Calculated properties

1. orthorhombic Cd2Zn3S4Se (space group #44): optPBE-vdW calculated smallest direct gap 1.222 eV
2. hexagonal ZnTe (space group #181), (11-20) face, film 9.2 angstroms in thickness: HISS calculated smallest direct gap 1.601 eV; vs experiment: bulk ZnTe (F-43m): band gap 2.26 eV (298 K)
3. Pb2SnSSe2 (space group Imm2), (100) surface, 4.2 Å film: HSE06 calculated smallest direct gap 2.192 eV
4. orthorhombic InGaSb2 (space group #26), (110) face, film 7.7 angstroms in thickness: GW (G₀W₀@PBEsol) calculated smallest direct gap 1.413 eV; vs experiment: bulk Ga0.5In0.5Sb (alloy, F-43m): band gap 0.43 eV
5. TlAlPo2 (space group I4/mcm), (101) surface, 8.1 Å film: HSE12 calculated smallest direct gap 1.747 eV
6. orthorhombic K2PdTe2 (space group #71): r²SCAN calculated smallest direct gap 1.319 eV
7. Cd2ZnSSe2 (space group Cmc21), (110) surface, 12.4 Å film: HISS calculated smallest direct gap 2.229 eV
8. monoclinic CsCuAs (space group #12), (010) face, film 6.2 angstroms in thickness: HSE06 calculated smallest direct gap 0.476 eV
9. Pb2CdSnSe4 (space group R3m), (11-20) surface, 10.5 Å film: HSE12 calculated smallest direct gap 1.238 eV
10. cubic TiFeCoGa (space group #216): HSE06 calculated smallest direct gap 1.043 eV
11. monoclinic LaAl3O6 (space group #15), (001) face, film 8.2 angstroms in thickness: HISS calculated smallest direct gap 5.550 eV
12. rhombohedral CaHgI2 (space group #166): HSE06 calculated smallest direct gap 4.334 eV
13. trigonal MgCd2Se3 (space group #164): N12-SX calculated smallest direct gap 1.576 eV
14. monoclinic FeSeS (space group #14): HSE06 calculated smallest direct gap 2.679 eV
15. Na4InBr5, (100) film, about 14 Å thick ({310} on the underlying cubic axes): vdW-DF3-opt2 calculated smallest direct gap 2.308 eV
16. TlCdInBr6, (11-20)-cut slab, thickness of about 10 Å, with substitution of the outermost Br by I: HISS+SOC calculated smallest direct gap 3.603 eV
17. rhombohedral RhAl3S6 (space group #148), (11-20) face, film 9.0 angstroms in thickness: rev-vdW-DF2 calculated smallest direct gap 0.554 eV
18. hexagonal ZrSe2 (space group #186), nanosheet, 3-layer slab: HSE12 calculated smallest direct gap 2.095 eV; vs experiment: bulk ZrSe2 (P-3m1): smallest direct gap 1.61 eV
19. Li2HfCl6 (space group R-3), sheet, 1 layer: HSE06+D3 calculated smallest direct gap 5.755 eV
20. KZnP (space group P63/mmc), (11-20) surface, 4.0 Å film: HISS calculated smallest direct gap 2.133 eV
21. orthorhombic KTlCdSnTe4 (space group #23), (010) face, film 4.2 angstroms in thickness: HSE06 calculated smallest direct gap 1.808 eV
22. rhombohedral Sc2In3N5 (space group #160), (11-20) face, film 3.5 angstroms in thickness: optPBE-vdW calculated smallest direct gap 1.215 eV
23. tetragonal YScIn2N4 (space group #99), (110) face, film 4.7 angstroms in thickness: HSE06 calculated smallest direct gap 1.661 eV
24. orthorhombic Ag3PTe4 (space group #31), (110) face, film 11.3 angstroms in thickness: HSE06 calculated smallest direct gap 1.528 eV
25. monoclinic Ti2Te3 (space group #12), (010) face, film 3.7 angstroms in thickness: HSE12s calculated smallest direct gap 1.294 eV
26. RbBa2TaO5 (space group Immm): HSE12 calculated smallest direct gap 5.295 eV
27. trigonal MgBeZn2Te4 (space group #156), (11-20) face, film 6.4 angstroms in thickness: HISS calculated smallest direct gap 3.119 eV
28. ZrTaN3 (space group Pnma), (001) surface, 12.0 Å film: HSE06 calculated smallest direct gap 1.124 eV
29. rhombohedral ZrBrCl (space group #160): N12-SX calculated smallest direct gap 2.027 eV
30. vacancy-ordered double perovskite Cs2SnBr6 (space group #225), (111) face, film 6.2 angstroms in thickness: r2SCAN+D3(BJ) calculated smallest direct gap 2.261 eV
31. rhombohedral HgZnS2 (space group #160), (11-20) face, film 4.0 angstroms in thickness: HSE06 calculated smallest direct gap 2.889 eV
32. orthorhombic RbCa2Cl5 (space group #71), (100) face, film 10.5 angstroms in thickness: HSE12 calculated smallest direct gap 5.811 eV